Computed values

MgRh5 [R32, rhombohedral] by PBEsol -> D(E) averaged from about 0.2 eV below to about 0.2 eV above E_F 1.423 states/eV per atom, Voigt–Reuss–Hill shear modulus 98.87 GPa, Young's modulus E in the Hill approximation 259.6 GPa, elastic constant C11 374.8 GPa, elastic constant C12 155.2 GPa, elastic constant C13 153.5 GPa
ZnCuSi [F-43m, cubic], constrained to the AuCuSi lattice by PBEsol -> D(E) averaged from about 0.2 eV below to about 0.2 eV above E_F 0.312 states/eV per atom, mean Fermi speed 10.38 10⁵ m/s, free-carrier plasma energy averaged over all directions 7.724 eV, directionally averaged resistivity–mean free path product 8.941 10⁻¹⁶ Ω m²
NbW2S4Te2 [Cm], at 3 GPa by r²SCAN+D3(BJ) -> D(E) averaged from about 0.2 eV below to about 0.2 eV above E_F 0.374 states/eV per atom
YSc2Au3 [P4/mmm, tetragonal] by PBEsol -> D(E) averaged from about 0.2 eV below to about 0.2 eV above E_F 0.730 states/eV per atom, Voigt–Reuss–Hill shear modulus 39.04 GPa, Young's modulus E in the Hill approximation 104.7 GPa, elastic constant C11 148.1 GPa, elastic constant C12 91.62 GPa, elastic constant C13 85.62 GPa
LaTiSiGe2 [I-4m2, tetragonal], constrained to the LaTiAlGe2 lattice by PBEsol -> D(E) averaged from about 0.2 eV below to about 0.2 eV above E_F 0.940 states/eV per atom, free-carrier plasma energy averaged over all directions 2.894 eV, basal-plane Drude plasma energy ħω_p 2.808 eV, bare c-axis plasma frequency ω_p,c 3.060 eV, directionally averaged resistivity–mean free path product 15.12 10⁻¹⁶ Ω m², in-plane ρλ product 16.08 10⁻¹⁶ Ω m²
NiCu4 [I4/m], on the lattice of PdCu4 by PBEsol -> D(E) averaged from about 0.2 eV below to about 0.2 eV above E_F 0.465 states/eV per atom
Ag [Fm-3m], +1.5% biaxial strain in the (111) plane by PBEsol -> D(E) averaged from about 0.2 eV below to about 0.2 eV above E_F 0.266 states/eV per atom, mean Fermi speed 14.10 10⁵ m/s, free-carrier plasma energy averaged over all directions 9.128 eV, basal-plane Drude plasma energy ħω_p 9.096 eV, bare c-axis plasma frequency ω_p,c 9.190 eV, directionally averaged resistivity–mean free path product 8.456 10⁻¹⁶ Ω m² [measured: unstrained Ag (Fm-3m): plasma energy 8.9 eV (Drude fit to optical data), plasma energy 9 eV (approximate, Drude plasma energy)]
L12 TiIr3 [Pm-3m], +2% biaxial strain in the (001) plane, other dimensions held by OFR2 -> D(E) averaged from about 0.2 eV below to about 0.2 eV above E_F 0.729 states/eV per atom, mean Fermi speed 4.541 10⁵ m/s, strain energy 23.54 meV atom⁻¹, direction-averaged in-plane stress σ_ip (positive for tension) 13.02 GPa